compound	space group	system	functional	remark	result	experimental value
Mg₇Ti₉N₁₆	No. 10	-	r2SCAN meta-GGA	-	net magnetic moment μ 0.00 μB per atom	-
Hf₃C₂N	No. 164	-	r2SCAN meta-GGA	-	net magnetic moment μ 0.00 μB per atom	-
SrCuO2	Cmcm	double counting: following, kelvin: 600	r²SCAN+DMFT at 600 K	-	smaller of the magnetic-ion shares of the valence and conduction band edge states in DMFT, taken as 0 when no gap exists or a wide band sets it 44 %	-
Li₈Cu₁₆GaSi₇	No. 225	-	r²SCAN, from the optical spectrum	-	Drude plasma energy ħω_p 6.95 eV	-
PbCd₆O₈	No. 225	-	Boltzmann equation in r²SCAN	-	coherence fraction κC/(κP + κC) at room temperature from r2SCAN BTE calculations 12.03 %; κph anisotropy ratio (max/min, 300 K, r2SCAN-BTE) 1.00; lattice thermal conductivity along the least conductive direction at room temperature (BTE, r2SCAN) 3.75 W/mK; mean relative phonon linewidth at room temperature (BTE, r2SCAN) 6.25 %; average lattice thermal conductivity at room temperature (r2SCAN) 3.75 W/mK	-
CaO	No. 225	temperature: 300, grain: 20	Boltzmann equation in PET-MAD, on a structure that the potential relaxed and DFT didn't	-	direction-averaged lattice thermal conductivity at room temperature from the phonon BTE with a machine-learning interatomic potential 27.21 W/mK; lattice thermal conductivity (LTC) along the highest-LTC direction, MLFF-based BTE, 300 K 27.21 W/mK; LTC in the most thermally resistive direction at room temperature from the phonon Boltzmann equation with MLIP force constants 27.21 W/mK; κL anisotropy (max/min) at room temperature from the phonon BTE with an ML potential 1.00; MLIP-BTE average κ_lat at room temperature with no isotope scattering 28.36 W/mK; mean frequency-normalised phonon linewidth at room temperature from MLIP-based Boltzmann transport 1.62 %	CaO (rock salt, Fm-3m): thermal conductivity 29 W/(m K) (293 K)
NiPd₄O₅	No. 84	temperature: 300	Boltzmann equation in r²SCAN+U	without scattering by spins	average κ_lat (r2SCAN+U, 300 K) 44.2 W/mK; lattice thermal conductivity along the least conductive direction at room temperature (BTE, r2SCAN+U) 41.27 W/mK; r2SCAN+U Boltzmann-transport phonon thermal conductivity anisotropy factor (highest/lowest direction) at room temperature 1.22	-
La₃TeI₇	No. 156	-	optB86b-vdW	-	formation energy from the elements -1.48 eV/atom	-
Pb₇Bi₄Te₁₁Se₂	No. 12	-	r²SCAN+rVV10	-	bulk modulus 37 GPa	-
MnPtO₄	No. 10	-	r²SCAN+U	-	elastic shear modulus 112 GPa; Young's modulus (Y) 284 GPa	-
Tm₃S₄	No. 12	(311̄) slab	r²SCAN+rVV10	-	work function 3.04 eV	-
Ag₄Cl	No. 63	-	r²SCAN, from the optical spectrum	-	Drude plasma energy ħω_p 4.32 eV	-
LaAu₃In₂	No. 194	-	r2SCAN meta-GGA	-	net magnetic moment μ 0.00 μB per atom	-
NdB2C	R-3m	-	r2SCAN meta-GGA	-	r2SCAN square-wire resistivity ρ (w = 8 nm, T = 300 K) 45.4 micro-ohm cm	-
HgAsP	P41212	-	HSE06 hybrid DFT	-	theoretical smallest valence-to-conduction band separation at the same k-point 1.08 eV	-
Cs₅Co₉ZnAs₁₀	No. 82	-	r2SCAN meta-GGA	-	volumetric mass density 5.90 g/cc; energy relative to the most stable decomposition products 33 meV atom⁻¹; cohesion energy 3.40 eV/atom; total DOS at the Fermi energy 0.48 per eV per atom	-
Sr2Mg4InGa3N8	P2/m	-	r²SCAN with the gap of HSE06, with independent particles	-	thin-film extinction coefficient (k) at λ = 193 nm 1.21; film RI at 193 nm 2.25	-
SrMg₂O₃	No. 71	-	r²SCAN0, of the electrons alone, at long wavelengths	-	optical anisotropy Δn 0.033; refractive index (RI) 1.745	-
LaNiO3	R-3c	-	r2SCAN meta-GGA	-	ratio of the second-largest to the largest principal plasma energy 0.97; planar-surface αs 69 %; visible light transmission (VLT) at 10 nm film thickness 60 %; localized surface plasmon resonance quality factor −ε1/ε2 at 633 nm 0.00; reflectance (633 nm) 28 %; polarised reflectance contrast ΔR at 633 nm 3 points	-
Cu₂InSbS₄	No. 8	-	r²SCAN+rVV10	-	formation energy from the elements -0.45 eV/atom	-
ZnSnP₂	No. 122	temperature: 300, grain: 20	Boltzmann equation in PET-MAD, on a structure that the potential relaxed and DFT didn't	-	direction-averaged lattice thermal conductivity at room temperature from the phonon BTE with a machine-learning interatomic potential 35.02 W/mK; lattice thermal conductivity (LTC) along the highest-LTC direction, MLFF-based BTE, 300 K 35.09 W/mK; LTC in the most thermally resistive direction at room temperature from the phonon Boltzmann equation with MLIP force constants 34.88 W/mK; κL anisotropy (max/min) at room temperature from the phonon BTE with an ML potential 1.01; MLIP-BTE average κ_lat at room temperature with no isotope scattering 40.16 W/mK; mean frequency-normalised phonon linewidth at room temperature from MLIP-based Boltzmann transport 0.43 %	thermal conductivity 4.2 W/(m K) (polycrystal, 300 K, flash thermal diffusivity)
Y₃O₄F	No. 9	-	r2SCAN meta-GGA	-	theoretical smallest valence-to-conduction band separation at the same k-point 4.54 eV	-
Ti₇N₆	No. 148	-	r2SCAN meta-GGA	-	atomic volume 10.2 A^3/atom	-
AuScTe	No. 129	-	r2SCAN meta-GGA	-	net magnetic moment μ 0.00 μB per atom	-